First-principles data

| Formula | Symmetry | Functional | Volume [Å^3/atom] | observed |
|---|---|---|---|---|
| SiWO5 | I4mm | GGA-PBE | 15 | - |
| ZnO (zinc monoxide) | - | Tersoff (force field) | 12 | volume 11.90 Å³/atom (298 K, diffraction) |